Simulation summary

At the r²SCANh level, SrB₆ (Pm3̄m) shows an a-axis length of 4.185 Å. Measurements on it find a = 4.198 Å (cubic).
According to r²SCAN, beta-MnS (F-43m) has an a-axis length of 5.541 Å. In experiments on it, a = 5.611 Å (sphalerite, 298 K, X-ray diffraction).
According to revPBE+D3, Ba₂YInSe₅ (Cmc2₁) has an a-axis length of 4.242 Å, a b of 18.562 Å and a unit-cell edge length c of 13.218 Å. In experiments on it, a = 4.252, b = 18.74, c = 13.271 Å (153 K, diffraction, on the paper's own axes).
At the LAK level, orthorhombic Ta₃N₅ shows an a-axis length of 3.883 Å, a b of 10.331 Å and a unit-cell edge length c of 10.379 Å. Experiment gives it a = 3.886, b = 10.212, c = 10.262 Å (diffraction, on the paper's own axes).
At the RPBE level, CsYHgSe₃ (Cmcm) shows an a-axis length of 4.374 Å, a b of 16.948 Å and a unit-cell edge length c of 11.349 Å. When it is measured, a = 4.223, b = 15.839, c = 10.997 Å (153 K, diffraction, on the paper's own axes).
According to revPBE+D3, Li2In2GeSe6 (Cc) has an a-axis length of 12.572 Å, a b of 7.247 Å, a unit-cell edge length c of 12.588 Å and a lattice angle β of 110.83 degrees. Experiment gives it a = 12.723, b = 7.453, c = 12.67 Å (single crystal, 296 K, single-crystal diffraction, on the paper's own axes).
At the LDA level, Ni2B (I4/mcm) shows an a-axis length of 4.871 Å and a unit-cell edge length c of 4.174 Å. In the lab, it shows a = 4.99, c = 4.244 Å (CuAl2 type).
At the BEEF-vdW level, TiCl₄ (P2₁/c) shows an a-axis length of 10.175 Å, a b of 6.759 Å, a unit-cell edge length c of 10.184 Å and a lattice angle β of 102.04 degrees.
At the vdW-DF2 level, zabuyelite (Li₂CO₃) (C2/c) shows an a-axis length of 8.411 Å, a b of 5.023 Å, a unit-cell edge length c of 6.276 Å and a lattice angle β of 114.35 degrees. As measured, it has a = 8.361, b = 4.977, c = 6.196 Å (298 K, neutron powder diffraction, on the paper's own axes).
At the HSE06 level, Hg₃AsS₄Br (P6₃mc) shows an a-axis length of 7.492 Å and a unit-cell edge length c of 10.126 Å. When Hg3AsS4Br (P63mc) is measured, a = 7.437, c = 9.347 Å (single crystal, 293 K, single-crystal X-ray diffraction).
At the MS2 level, thio-LISICON Li₄GeS₄ shows an a-axis length of 13.940 Å, a b of 7.700 Å and a unit-cell edge length c of 6.146 Å. In the lab, Li4GeS4 (Pnma) shows a = 14.034, b = 7.755, c = 6.15 Å (diffraction, on the paper's own axes).
According to r²SCAN+D3, LiBaB₉O₁₅ (R3̄c) has an a-axis length of 10.973 Å and a unit-cell edge length c of 17.022 Å. Experiment gives it a = 10.982, c = 17.067 Å (diffraction).
At the revPBE level, RbH₂PO₄ (I4̄2d) shows an a-axis length of 7.872 Å and a unit-cell edge length c of 7.542 Å. In experiments on it, a = 7.608, c = 7.296 Å (298 K).
According to RPBE, YVO4 (I41/amd) has an a-axis length of 7.270 Å and a unit-cell edge length c of 6.358 Å. Experimentally, YVO4 (I41/amd) has a = 7.107, c = 6.303 Å (295 K, powder XRD).
According to rVV10, monoclinic LaVO₄ has an a-axis length of 6.789 Å, a b of 7.340 Å, a unit-cell edge length c of 8.464 Å and a lattice angle β of 125.92 degrees. In the lab, it shows b = 7.283 Å (powder XRD at ambient pressure, on the paper's own axes).
At the PBEsol level, rutile NiF₂ shows an a-axis length of 4.637 Å and a unit-cell edge length c of 3.043 Å. Experiment gives it a = 4.65, c = 3.08 Å (rutile).